Simulation summary

| Compound | Space group | Case | Functional | Remark | Result | observed |
|---|---|---|---|---|---|---|
| Cs2Gd2Sb2Se9 | #12 | - | r²SCAN+rVV10 | - | formation energy -1.20 eV/atom | - |
| AlCuSeTe | #24 | - | HSE06 | - | volume 24.8 Å³/atom | - |
| NPSc3 | #63 | - | r2SCAN | - | volume 15.8 Å³/atom | - |
| ThHf2N3 | P-3m1 | (10-11) surface | r2SCAN | - | surface energy 1.84 J/m2 | - |
| Al2GeMn2(201) slab | #12 | - | r2SCAN | - | surface energy 1.33 J/m2 | - |
| BCuHg2S4 | #121 | - | r²SCAN+rVV10 | - | volume 19.2 Å³/atom | - |
| orthorhombic Bi2Se3 | Pnma | - | HSE06 | - | calculated least direct gap 1.53 eV | Bi2Se3 (trigonal layered, R-3m): band gap = 0.2 eV (optical measurement) |
| Ac3Au11 | #71 | - | r²SCAN+rVV10 | - | net magnetic moment 0.00 μB/atom | - |
| Y4ZrN5 | I4/mmm | - | r2SCAN | - | bulk modulus 183 GPa | - |
| Cu2HgSe2SnTe2(100) slab | #5 | - | r2SCAN | on (100), next to Cu and Te | barrier to splitting gaseous H2 in r2SCAN 1.76 eV; energy of H2's fragments side by side in r2SCAN 1.75 eV; transition-state energy for splitting H2 in r2SCAN 1.76 eV | - |
| Ge15HfO48Sr16 | #225 | - | r²SCANh | - | formation energy -2.53 eV/atom | - |
| ordered Mg0.8Zn0.2O | #12 | - | HSE06 | - | calculated band gap 5.40 eV | - |
| Au4LiPd4 | #139 | - | r2SCAN | - | density 14.26 g/cm³; energy above competing phases 7 meV/atom; cohesive energy 3.75 eV/atom; states at Fermi level 0.52 per eV per atom | - |
| AlCrMgO4 spinel | #74 | - | r2SCAN | - | net magnetic moment 0.00 μB/atom | - |
| Nb3O24P6W | #146 | - | r²SCAN+rVV10 | - | net magnetic moment 0.09 μB/atom | - |
| Ni8W | #139 | - | r2SCAN | - | volume 10.9 Å³/atom | - |